[HSE06] WTe2 [R3m]: calculated E_gap = 1.4 eV; vs expt.: WTe2 (1T' monolayer, Pmn21): band gap = 0.06 eV (monolayer, film, ARPES)
[HISS] LaHfNO2 [I212121, #24]: calculated E_gap = 4.1 eV; vs expt.: LaHfNO2 (Pnma): band gap = 3.35 eV
[MACE-MPA-0 (machine-learned potential)] Ag2P2O7 [C2/m, #12]: volume per atom = 14 Å³ per atom
[MACE-MPA-0 (machine-learned potential)] RhPd2Sn [P4/mmm, #123]: bulk modulus B = 152 GPa
[HSE06] Cu2La2Sb2N [I4/mmm, #139]: DOS near EF (about ±0.2 eV) = 0.414 states/eV per atom
[r²SCAN+D3(BJ)] 1T-PdSe2, P = 2 GPa: DOS near EF (about ±0.2 eV) = 0.382 states/eV per atom, Fermi-surface average of vF = 5.711 10⁵ m/s
[PBE0-1/3] Al4P2AsSb [Pmm2, #25], P = 2 GPa: calculated smallest direct gap = 2.421 eV
[HSE06] Ta2AgAl [I4/mmm] (remark: doubtful): Fermi-surface average of vF = 5.698 10⁵ m/s
[LDA+U] SrAg2GaGe [I4mm, #107]: DOS near EF (about ±0.2 eV) = 0.395 states/eV per atom
[HSE06] Zn2As2O7 [C2/m], at 15 GPa: volume per atom = 11 Å³ per atom; vs expt.: Zn2As2O7 (C2/c) at ambient pressure: volume = 12.13 Å³/atom (240 K, diffraction)
[MGGAC] Cd5ZnSSe5 [R3], -1% biaxial strain in the (0001) plane: calculated smallest direct gap = 2.002 eV
[SCAN] Ni7Ag [Fm-3m, #225]: magnetization M = 0.6 μB per atom
[MACE-MPA-0 (machine-learned potential)] A15 Ta3Au, +1% uniaxial strain parallel to [001]: wavenumber of the lowest-lying optical phonon at the Brillouin zone centre (negative if imaginary) = 52.70 cm^-1
[PBEsol] MgHgS2 [Cm]: me* = 0.15 mₑ
[LAK] Ca2HfZrAs4 [P2/m, #10] (remark: doubtful: it includes the strain energy of another functional's geometry): E_f = -1.2 eV per atom
[PBEsol] Cd2Pt3Si [R-3m]: wavenumber of the lowest-lying optical phonon at the Brillouin zone centre (negative if imaginary) = -57.14 cm^-1
[r²SCAN+D3(BJ)] Sr2ScO3H [I4mm, #107]: hole effective mass mh* harmonically averaged over directions = 1.678 mₑ
[HSE06] ordered Mo0.75W0.25O3 [P4, #75]: E_f = -1.9 eV per atom
[PBEsol] TiCuGaAl [Pmmm, #47], fixed HfCuGaAl cell: DOS near EF (about ±0.2 eV) = 0.479 states/eV per atom, Fermi-surface average of vF = 4.430 10⁵ m/s
[HSE06] ordered Zn0.75Cd0.25S [P-43m, #215] (remark: doubtful: it includes the strain energy of another functional's geometry): alloy formation enthalpy from the F-43m parent compounds ZnS and CdS = 14.74 meV atom⁻¹
[B3PW91] K2MgTiTe4 [I-42m, #121]: calculated E_gap = 2.4 eV
[MACE-MPA-0 (machine-learned potential)] LaAu2Zn2 [I4/mmm], +1% uniaxial strain along [001]: wavenumber of the lowest-lying optical phonon at the Brillouin zone centre (negative if imaginary) = 51.08 cm^-1
[HSE06+D3] Bi2Se2IBr [Pm, #6], +2.4% uniaxial strain parallel to [001]: maximum first-shell bond length around iodine = 3.352 Å, average transverse strain = -0.922 %
[r2SCAN] ZnGaAsS [R3m, #160]: volume per atom = 21 Å³ per atom
[optPBE-vdW] Ba2SrNAs [P4/mmm, #123]: E_f = -0.9 eV per atom
[GW (G₀W₀@r²SCAN)] KRhSe2 [R3m, #160]: calculated smallest direct gap = 1.678 eV
[r2SCAN] SrAl2Sb2 [R-3m]: E_f = -0.6 eV per atom
[MS2] CaMoS4 [I41/a] (remark: doubtful: it includes the strain energy of another functional's geometry): E_f = -0.9 eV per atom
[PET-MAD-S 1.6 (machine-learned potential)] BaRhAg2 [R3m, #160]: bulk modulus B = 46 GPa
[r²SCAN+D3(BJ)] Ca2PdAu [Immm, #71]: volume per atom = 22 Å³ per atom
[SevenNet-l3i5 (machine-learned potential)] ScAl4Sb5 [I-4, #82]: wavenumber of the lowest-lying optical phonon at the Brillouin zone centre (negative if imaginary) = 42.55 cm^-1
[PBEsol] Sc2YGaN4 [C2/m, #12]: me* = 0.31 mₑ